Computed values

According to DFT-PBEsol, a neutral Mg vacancy (site 2 of 5) in Mg5ZnO6 (space group Amm2) (48-atom cell) (remark: doubtful: the moment doesn't fit the electron count, so bands are partly filled on this k-mesh) has a computed largest gap near EF of 2.568 eV and a computed gap between the highest occupied and lowest unoccupied levels of 0.000 eV.

According to DFT-PBE, CrMo7N8 (space group Cm) has a lattice parameter a of 9.917 Å, a unit-cell parameter b of 5.716 Å and a c lattice constant of 5.598 Å.

At the DFT (LDA) level, neutral Li in an interstitial position (Li_i) in ordered In0.5Al0.5N (space group P3m1) (36-atom supercell, elemental reference states) (remark: doubtful: it includes the strain energy of another functional's geometry) shows a ΔEf of 0.92 eV.

According to DFT-HSE06, a sheet of ScNbN2Br2 (space group Pmm2) (1 layer) has a computed VBM–CBM gap of 1.79 eV.

According to BLYP, Ti2Ba2S5O (space group I4/mmm) (remark: doubtful: the cell and its end members may not have kept one structure) has a formation energy referenced to the Pm-3m phases of BaTiO3 and BaTiS3 of 37.58 meV per atom.

At the DFT-PBE level, the (100) face of ordered Hf0.5Zr0.5Se2 (space group I-4m2) (5.3 Å slab) shows an ionisation energy of 5.73 eV.

According to SevenNet-0 (machine-learned potential), the (101) face of Cu2BaAs2 (space group I4/mmm) (3.9 Å slab) has an E_surf of 0.52 J m⁻².

According to DFT-PBE, ordered W0.5Mo0.5Si2 (space group C2/m) has a lattice parameter a of 8.513 Å, a unit-cell parameter b of 3.226 Å, a c lattice constant of 6.451 Å, a density of 7.944 g/cm^3, a mean nearest-neighbour (NN) spacing of 2.612 Å and an interaxial angle β in the conventional cell of 112.3 deg.

According to PET-OMat-S (machine-learned potential), CrTiN2 (space group P4/mmm) has a B0 of 214 GPa.

According to DFT (LDA), Co2MoB4 (space group Immm) has an average volume per atom of 7.9 Å^3/atom. When it is measured, the volume is 8.34 Å³/atom (diffraction).

According to DFT (LDA), a neutral Si-on-C antisite defect (Si_C) (next to 1 Si and 3 W) in WSiC2 (space group P3m1) (32-atom supercell, elemental reference states) (remark: doubtful: it includes the strain energy of another functional's geometry) has a ΔEf of 0.72 eV.

According to DFT-PBE, SnZr2SrBa2O9 (space group Cmmm) (remark: doubtful: the cell and its end members may not have kept one structure) has a formation energy referenced to the Cmmm phases of Ba3Zr2SnO9 and Sr3Zr2SnO9 of 0.229 meV per atom.

According to DFT-PBEsol, the (11-20) face of InBP2 (space group R3m) (5.5 Å slab) (remark: doubtful: it includes the strain energy of another functional's geometry) has an E_surf of 0.22 J m⁻².

According to r²SCAN+D3(BJ), Se-site As (As_Se) (site 3 of 3) in Sn2TiSe6 (space group P-3m1) (1 out of 24) (remark: doubtful: the moment doesn't fit the electron count, so bands are partly filled on this k-mesh) has a total magnetic moment per cell of 0.781 μ_B and a maximum atom-resolved spin moment of 0.220 μ_B.

At the DFT-r2SCAN level, a neutral Al vacancy (site 5 of 5) in NbMoAl10 (space group P312) (36-atom cell) shows a density of states within about 0.4 eV of the Fermi energy of 0.467 states/eV per atom.

According to PET-OMAD-S (machine-learned potential), the (010) face of Al2In2Ba (space group Imm2) (7.1 Å slab) has an E_surf of 0.64 J m⁻².